Computed values

cubic cesium fluorosilicate (Fm-3m, No. 225); HSE06+BSE; binding energy of the lowest direct exciton: 1.666 eV; refractive index at 589 nm with excitons: 1.487 [measured: refractive index 1.38 (at 589.3 nm)]
rhombohedral lead hafnate (R-3, No. 148); G0W0+BSE; binding energy of the lowest direct exciton: 0.637 eV; energy of the lowest bright exciton: 4.511 eV; refractive index at 589 nm with excitons: 2.232
hexagonal La2 O4 Rb1 Tl1 (P-6m2, No. 187); G0W0+BSE (remark: doubtful); binding energy of the lowest direct exciton: 0.563 eV; energy of the lowest bright exciton: 2.518 eV
Ca2Zr3O8 (C2/m); HSE06+BSE; binding energy of the lowest direct exciton: 0.793 eV; energy of the lowest bright exciton: 4.831 eV; refractive index at 589 nm with excitons: 2.050
rhombohedral Mg2 O6 Sb1 Y1 (R3, No. 146), +1.2% shear strain between [0001] and [1-100]; HSE06+BSE; binding energy of the lowest direct exciton: 0.741 eV; energy of the lowest bright exciton: 4.989 eV; refractive index at 589 nm with excitons: 1.961
C4H8N2S3 (P21), at 3 GPa; G0W0+BSE; binding energy of the lowest direct exciton: 0.994 eV
triclinic C6H12N2O4 (P-1, No. 2), at 1 GPa; HSE06+BSE; binding energy of the lowest direct exciton: 2.639 eV; energy of the lowest bright exciton: 4.095 eV
trigonal Mn1 O6 Ra1 Se1 (P312, No. 149), at 6 GPa; HSE06+BSE; binding energy of the lowest direct exciton: 1.593 eV
tetragonal Ge1 O4 Ti1 (I-4, No. 82), on the lattice of SiGeO4; G0W0+BSE; binding energy of the lowest direct exciton: 1.842 eV; energy of the lowest bright exciton: 6.183 eV; onset of strong absorption (10 per μm): 6.339 eV; reflectance at 589 nm: 7.593 %; refractive index at 589 nm: 1.761
rhombohedral F6 Hg1 Pb1 (R-3, No. 148), on the lattice of HgRhF6; G0W0+BSE; binding energy of the lowest direct exciton: 0.759 eV; refractive index at 589 nm with excitons: 1.702
cubic Ag1 Bi1 F6 Rb2 (Fm-3m, No. 225); HSE06+BSE; binding energy of the lowest direct exciton: 2.407 eV; energy of the lowest bright exciton: 3.870 eV; onset of strong absorption (10 per μm): 3.690 eV
hcp argon; G0W0+BSE; binding energy of the lowest direct exciton: 2.471 eV; energy of the lowest bright exciton: 11.13 eV; refractive index at 589 nm with excitons: 1.316 [measured: Ar (Fm-3m): exciton binding 2.06 eV (by optical transmission); Ar (solid, Fm-3m): refractive index 1.29 (at 488 nm, 60 K)]
quicklime, -1.2% biaxial strain in the (110) plane; HSE06+BSE; binding energy of the lowest direct exciton: 0.458 eV; energy of the lowest bright exciton: 5.157 eV; refractive index at 589 nm with excitons: 2.006 [measured: unstrained CaO (cubic, Fm-3m): refractive index 1.837 (293 K)]
rhombohedral Cl6 Cs1 I1 (R-3, No. 148), -4.5% biaxial strain in the (0001) plane; HSE06+BSE; binding energy of the lowest direct exciton: 1.419 eV; energy of the lowest bright exciton: 2.302 eV; onset of strong absorption (10 per μm): 2.283 eV
rhombohedral Al1 O6 P1 Sc2 (R3, No. 146), on the lattice of Sc2VAlO6; HSE06+BSE; binding energy of the lowest direct exciton: 1.111 eV; energy of the lowest bright exciton: 3.027 eV; refractive index at 589 nm with excitons: 2.145
rhombohedral carbonyl sulfide (R3m, No. 160); G0W0+BSE; binding energy of the lowest direct exciton: 4.376 eV; energy of the lowest bright exciton: 7.782 eV; refractive index at 589 nm with excitons: 1.561 [measured: COS (R3m): refractive index 1.574 (film, at 670 nm, 50 K, two-angle laser interferometry)]
tetragonal CH4N2Se (P-42_1m, No. 113); HSE06+BSE; binding energy of the lowest direct exciton: 2.202 eV; energy of the lowest bright exciton: 3.425 eV
RbICl6 (R-3m); HSE06+BSE; binding energy of the lowest direct exciton: 0.789 eV; energy of the lowest bright exciton: 1.804 eV
monoclinic Cl1 F1 O2 (Cc, No. 9); HSE06+BSE; binding energy of the lowest direct exciton: 4.094 eV; energy of the lowest bright exciton: 1.909 eV
tetragonal carbon disulfide (P4_2/mnm, No. 136); HSE06+BSE; binding energy of the lowest direct exciton: 2.857 eV; energy of the lowest bright exciton: 3.386 eV
monoclinic As2 Ba1 O8 Si1 (C2/m, No. 12); HSE06+BSE; binding energy of the lowest direct exciton: 1.117 eV; energy of the lowest bright exciton: 4.743 eV; refractive index at 589 nm with excitons: 1.786
LiYBr4 (P2/m), +2% uniaxial strain along [010], other dimensions held; HSE06+BSE; binding energy of the lowest direct exciton: 0.830 eV; refractive index at 589 nm with excitons: 2.013
hexagonal CHBr3 (P6_3, No. 173), at 8 GPa; HSE06+BSE; binding energy of the lowest direct exciton: 0.704 eV; energy of the lowest bright exciton: 4.112 eV; refractive index at 589 nm with excitons: 2.296
tetragonal F1 N1 S1 (P-42_1c, No. 114); G0W0+BSE; binding energy of the lowest direct exciton: 1.608 eV; energy of the lowest bright exciton: 4.608 eV; onset of strong absorption (10 per μm): 5.137 eV; reflectance at 589 nm: 8.779 %; refractive index at 589 nm: 1.842
rhombohedral Al1 B2 Lu1 O6 (R-3, No. 148), +0.8% biaxial strain in the (0001) plane; HSE06+BSE (remark: doubtful); binding energy of the lowest direct exciton: 2.413 eV; energy of the lowest bright exciton: 5.582 eV; onset of strong absorption (10 per μm): 6.160 eV; reflectance at 589 nm: 9.269 %; refractive index at 589 nm: 1.875
R-niobium(V) oxide; HSE06+BSE; binding energy of the lowest direct exciton: 0.992 eV; refractive index at 589 nm with excitons: 2.244 [measured: Nb2O5 (B, C2/c): refractive index 2.64 (at 632.8 nm)]
rhombohedral Ag1 B1 C4 N3 P1 (R3m, No. 160), +2.4% uniaxial strain along [11-20]; HSE06+BSE; binding energy of the lowest direct exciton: 2.865 eV; energy of the lowest bright exciton: 3.616 eV
PN9 (R-3); HSE06+BSE; binding energy of the lowest direct exciton: 2.460 eV; energy of the lowest bright exciton: 3.342 eV
triclinic Br1 F1 Ga1 (P-1, No. 2); G0W0+BSE; binding energy of the lowest direct exciton: 0.539 eV; energy of the lowest bright exciton: 3.909 eV; refractive index at 589 nm with excitons: 2.081
Al2Ti2O7 (C2/c); HSE06+BSE; binding energy of the lowest direct exciton: 1.560 eV; energy of the lowest bright exciton: 3.923 eV; refractive index at 589 nm with excitons: 2.031
cubic Ba1 La1 Mg1 O6 Ta1 (F-43m, No. 216); HSE06+BSE (remark: doubtful); binding energy of the lowest direct exciton: 0.661 eV; energy of the lowest bright exciton: 4.671 eV; refractive index at 589 nm with excitons: 2.208
rhombohedral bismuth oxyfluoride (R-3m, No. 166); HSE06+BSE; binding energy of the lowest direct exciton: 0.415 eV; refractive index at 589 nm with excitons: 2.296 [measured: BiOF (zavaritskite, P4/nmm): refractive index 2.213 (at 589 nm)]